{"formula": "tetragonal HfO2", "xc": "PBE", "volume [Å³/atom]": 11.1, "experiment": "HfO2 (P21/c): volume 11.53 Å³/atom (diffraction)"}
{"formula": "K4Mn2O5", "sg": "P2_1/c", "xc": "PBE+U", "formation energy [eV/atom]": -1.75}
{"formula": "Ni3TeO6", "sg": "R3", "case": "-3% biaxial strain in the (0001) plane", "xc": "r2SCAN", "volume [Å³/atom]": 10.0, "experiment": "unstrained Ni3TeO6 (R3): volume 10.34 Å³/atom (diffraction)"}
{"formula": "ordered La4N2S1.5Se1.5", "sg": "Pm", "case": "-2.25% biaxial strain parallel to (001)", "xc": "HSE06@PBE", "computed smallest direct gap [eV]": 2.374}
{"formula": "Nb2Ti3N5", "sg": "I4/mmm", "case": "under uniaxial strain of +1% in the [100] direction", "xc": "r2SCAN", "density of states within about 0.2 eV of the Fermi level [states/eV per atom]": 0.444, "energy relative to the unstrained cell [meV/atom]": 1.264, "uniaxial stress, positive in tension [GPa]": 4.159}
{"formula": "Si2CO6", "sg": "C2", "case": "under uniaxial strain of +1% in the [010] direction", "xc": "HSE06@PBE", "computed smallest direct gap [eV]": 8.184}
{"formula": "BN", "case": "ultrathin sheet", "xc": "HSE06@PBE", "ionization energy [eV]": 6.62}
{"formula": "ordered Mg0.5Zn0.5Te", "sg": "R-3m", "xc": "PBE", "remark": "doubtful", "density of states within about 0.2 eV of the Fermi level [states/eV per atom]": 0.280}
{"formula": "NaCl-type SrSe", "case": "+3% biaxial strain parallel to (001)", "xc": "PBE0", "computed band gap [eV]": 4.24, "experiment": "unstrained SrSe (Fm-3m): band gap 3.81 eV (single crystal, optical spectra)"}
{"formula": "ScNbSe2Te2", "sg": "P-6m2", "case": "on the lattice of YNbSe2Te2", "xc": "r2SCAN", "density of states within about 0.2 eV of the Fermi level [states/eV per atom]": 0.967}
{"formula": "WMoTe4", "sg": "P-3m1", "xc": "rev-vdW-DF2", "computed band gap [eV]": 0.72}
{"formula": "MgO", "sg": "Fm-3m", "xc": "PBEsol", "computed smallest direct gap [eV]": 4.620, "experiment": "band gap 7.67 eV (ground-state structure, not zinc-blende; at Γ)"}
{"formula": "Na6CS", "sg": "P-6m2", "xc": "MACE-MPA-0 (machine-learned potential)", "shear modulus (Hill average) [GPa]": 5.12, "Young's modulus (Hill average) [GPa]": 14.17, "elastic constant C11 [GPa]": 32.36, "elastic constant C12 [GPa]": 28.65, "elastic constant C13 [GPa]": 10.68, "elastic constant C33 [GPa]": 26.14}
{"formula": "Cd2HgS2Se", "sg": "P3m1", "case": "+1.6% biaxial strain in the (0001) plane", "xc": "Stillinger-Weber (force field)", "volume [Å³/atom]": 26.5}
{"formula": "perovskite CsCdF3", "xc": "PBE", "mean electron effective mass [m_e]": 0.42}
{"formula": "MnCoNi6", "sg": "Pmm2", "xc": "PBEsol", "volume [Å³/atom]": 10.6}
{"formula": "YScN2", "sg": "P4/mmm", "xc": "HSE06", "computed smallest direct gap [eV]": 0.954}
{"formula": "ordered SnHf0.5Ti0.5O3", "sg": "Amm2", "xc": "MACE-MPA-0 (machine-learned potential)", "lowest optical phonon at the zone centre (negative if imaginary) [cm⁻¹]": -71.62}
{"formula": "WTiGe2", "sg": "Pmm2", "xc": "PBEsol", "formation energy [eV/atom]": -0.20}
{"formula": "InAlSb2", "sg": "P-4m2", "xc": "HSE06", "computed smallest direct gap [eV]": 1.299}
{"formula": "ZrWCB", "sg": "R3m", "case": "+2.25% shear strain between [0001] and [1-100]", "xc": "rev-vdW-DF2", "density of states within about 0.2 eV of the Fermi level [states/eV per atom]": 0.407, "mean Fermi velocity [10⁵ m/s]": 4.413, "energy relative to the unstrained cell [meV/atom]": 4.062, "shear stress [GPa]": 4.827}
{"formula": "SrSc2HfO6", "sg": "Imm2", "case": "pressurized to 16 GPa", "xc": "PBEsol", "longest distance from Sc to its first shell of neighbours [Å]": 2.146, "change in volume [%]": -8.647}
{"formula": "GeIn2Te4", "case": "ultrathin sheet, at the lattice parameters of GeBi2Te4", "xc": "PBEsol", "remark": "doubtful", "density of states within about 0.2 eV of the Fermi level [states/eV per atom]": 0.199}
{"formula": "AgTaP2", "sg": "R-3m", "case": "at 10 GPa", "xc": "PBE", "remark": "doubtful: the k-mesh, or the interpolation on it, may be too coarse", "density of states within about 0.2 eV of the Fermi level [states/eV per atom]": 0.337}